Calculated properties

[r2SCAN] Al₃MgB₈ (Pmmm), (001) plane strained biaxially by +2.4%: mean atomic volume = 9.0 Å³/atom
[GFN1-xTB (tight binding)] NiPtCo₂Si₄ (Pm), (001) plane strained biaxially by -0.5% (remark: doubtful: it relaxed to a cell whose proportions differ from the given one's by over 8%): mean atomic volume = 13.6 Å³/atom
[rev-vdW-DF2] heazlewoodite (Ni₃S₂), (0001) plane strained biaxially by -3%: mean atomic volume = 12.8 Å³/atom; vs lab value: unstrained Ni3S2 (R32): volume 13.50 Å³/atom (diffraction)
[TPSS] cubic perovskite TiPbO₃: mean atomic volume = 12.2 Å³/atom; vs lab value: TiPbO3 (P4mm): volume 12.68 Å³/atom (298 K, diffraction)
[PBE+D3] Janus SnSSe (P3m1), (0001) plane strained biaxially by +0.8%: mean atomic volume = 24.8 Å³/atom
[PBE] Au₂O₃ (Fdd2): mean atomic volume = 14.0 Å³/atom; vs lab value: volume 12.95 Å³/atom (diffraction)
[WC] YPb2TaO6 (P4/mmm): mean atomic volume = 14.5 Å³/atom
[PBE] AgCo (Cmmm): mean atomic volume = 14.8 Å³/atom
[WC] alpha-cristobalite SiO₂: mean atomic volume = 13.0 Å³/atom; vs lab value: volume 14.11 Å³/atom (10 K, diffraction)
[PET-OMat-S (machine-learned potential)] Co₆HfGe₆ (P6/mmm), (0001) plane strained biaxially by -1.2%: mean atomic volume = 12.9 Å³/atom
[PBE] Al₃CrO₆ (R3), at p = 3 GPa: mean atomic volume = 9.0 Å³/atom
[PET-OMat-S (machine-learned potential)] Al₂CoTa (Fmmm), uniaxial strain ε = -0.8% along [010]: mean atomic volume = 14.8 Å³/atom